Calculated properties

r2SCAN meta-GGA gives the (111) facet of AuCu3-type uranium trialuminide (slab thickness = 12.2 Å) (remark: not the ground state; doubtful) a net spin moment of 0.67 Bohr magnetons per atom.
HSE06+D3(BJ) gives a sheet of VPtSe3Te (Pm) (2 layers) a net spin moment of 0.17 Bohr magnetons per atom.
BEEF-vdW predicts that a (10-10)-oriented film of Ga2Mg6Mn (roughly 14 angstroms thick, using the ordered phase's crystallographic axes, outermost gallium atoms replaced by aluminum) has a net spin moment of 0.36 Bohr magnetons per atom.
r2SCAN meta-GGA gives the (100) facet of tetragonal neptunium diarsenide (No. 129) (slab thickness = 3.9 Å) a net spin moment of 1.01 Bohr magnetons per atom.
DFT-LDA predicts that a (101) film of Fe2Co2Pd (about 11 Å thick (on the ordered crystal's own axes)) has a net spin moment of 1.81 Bohr magnetons per atom.
BEEF-vdW gives the (100) surface of Ni5Sn (Cmmm) (7.3 Å film) a net spin moment of 0.16 Bohr magnetons per atom.
DFT (PBEsol) gives cubic CoGaMnRh (No. 216) a net spin moment of 1.02 Bohr magnetons per atom. When CoGaMnRh (alloy, Fm-3m) is measured, the saturation moment per atom is 0.8475 μB (5 K, SQUID magnetometry).
PBEsol+SOC predicts that the (10-10) facet of trigonal BaMnP2Se8 (No. 147) (slab thickness = 5.3 Å) (remark: doubtful) has a net spin moment of 0.33 Bohr magnetons per atom.
DFT (PBEsol) predicts that a (0001)-oriented film of Fe2Ru2V3 (roughly 12 angstroms thick, using the ordered phase's crystallographic axes, outermost iron atoms replaced by copper) has a net spin moment of 0.16 Bohr magnetons per atom.
DFT (PBEsol) gives the (110) facet of orthorhombic Fe3MnPdPt (No. 25) (slab thickness = 6.4 Å) a net spin moment of 2.12 Bohr magnetons per atom.
r2SCAN+D3(BJ) gives the (110) surface of Sc4AgCu (P4/mmm) (4.6 Å film) a net spin moment of 0.00 Bohr magnetons per atom.
DFT (PBEsol) gives the (101) facet of tetragonal CCo4Fe2Ge2 (No. 139) (slab thickness = 12.4 Å) (remark: doubtful) a net spin moment of 0.23 Bohr magnetons per atom.
HSE06 hybrid DFT gives tetragonal In5LiPr (No. 123) a net spin moment of 0.29 Bohr magnetons per atom.
HSE06 hybrid DFT predicts that the (100) facet of monoclinic Co2Pt (No. 12) (slab thickness = 3.9 Å) has a net spin moment of 1.64 Bohr magnetons per atom.
DFT-LDA gives the (001) surface of rock-salt CrN (Fm-3m) (18.2 Å film) (remark: not the ground state) a net spin moment of 1.11 Bohr magnetons per atom.
DFT (PBEsol) predicts that rhombohedral Fe3Ga2 (No. 166) has a net spin moment of 1.23 Bohr magnetons per atom.